Calculated properties

We ran optB86b-vdW on TiCoSn in F-43m, no. 216 and found that its enthalpy of formation is -0.34 eV/atom.
When Ga2O3 (C2/m) is measured, the smallest direct gap is 4.9 eV (β, ARPES). When beta-gallium sesquioxide (structure relaxed at the r²SCAN level) is calculated with CAM-B3LYP, the calculated minimum vertical gap between the valence and conduction bands is 7.38 eV.
As measured, LaPO4 (P21/c) has a volume of 12.74 Å³/atom (diffraction). When lanthanum(III) phosphate (LaPO₄) in P2₁/c, no. 14 is calculated with PET-MAD (a learned potential that was trained on r2SCAN), at its own relaxed structure and not DFT's, the V/N is 12.8 A^3/atom.
Measurements on Cs2ZnGe3Se8 (P212121) find a = 7.576, b = 12.619, c = 17.654 Å (293 K, diffraction, on the paper's own axes). When Cs₂ZnGe₃Se₈ in P2₁2₁2₁, no. 19 is calculated with DFT-r2SCAN, the unit-cell edge length a is 7.645 Å, the cell length b is 13.101 Å and the lattice constant c is 17.803 Å.
When marokite (CaMn₂O₄) is calculated with vdW-DF-cx (remark: in its own antiferromagnetic order), the net magnetization is 0.00 Bohr magnetons per atom.
As measured, CuInTe2 (I-42d) has a bulk modulus of 36 GPa. When chalcopyrite copper indium ditelluride is calculated with PBE0, the compression modulus is 47 GPa.
When inverse spinel diiron nickel tetraoxide in Imma, no. 74 is calculated with r2SCAN+D4 (remark: with HSE06's ε∞), the highest zone-centre mode frequency (LO/TO splitting included) is 697 cm^-1.
Experimentally, Ba2SmInSe5 (Cmc21) has a = 4.287, b = 18.805, c = 13.25 Å (153 K, diffraction, on the paper's own axes). When Ba₂SmInSe₅ in Cmc2₁, no. 36 is calculated with DFT-PBEsol, the unit-cell edge length a is 4.272 Å, the cell length b is 18.729 Å and the lattice constant c is 13.154 Å.
When trimagnesium diborate (Mg₃(BO₃)₂) in Pnnm, no. 58 is calculated with revPBE, the enthalpy of formation is -2.50 eV/atom.
As measured, Bi2Fe4O9 (Pbam) has a = 7.94, b = 8.44, c = 6.01 Å (diffraction, on the paper's own axes). We ran revTPSS on Bi2Fe4O9 in Pbam and found that its unit-cell edge length a is 7.938 Å, its cell length b is 8.506 Å and its lattice constant c is 6.010 Å.
When CaSnSiO5 in C2/c is calculated with r2SCAN+D3, the calculated minimum vertical gap between the valence and conduction bands is 4.40 eV.
When LaFeO3 (Pnma) is measured, the formation enthalpy is -1374 kJ/mol, or -2.848 eV/atom (298 K). When orthorhombic lanthanum iron oxide in Pnma, no. 62 is calculated with r2SCAN+D4, the enthalpy of formation is -2.84 eV/atom.
We ran DFT-PBE on KSb5S8 in Pc and found that its enthalpy of formation is -0.40 eV/atom.
When chromium gallium carbide (Cr₂GaC) in P6₃/mmc, no. 194 is calculated with r2SCAN+D4, the V/N is 11.7 A^3/atom.
We ran PBE+U on delafossite palladium cobalt oxide in R-3m, no. 166 and found that its enthalpy of formation is -1.02 eV/atom.
As measured, Mg(OH)2 (P-3m1) has a formation enthalpy of -924.66 kJ/mol (brucite, 298.15 K). When brucite (MDH) is calculated with BEEF-vdW, with its ensemble's spread, the enthalpy of formation is -1.73 eV/atom.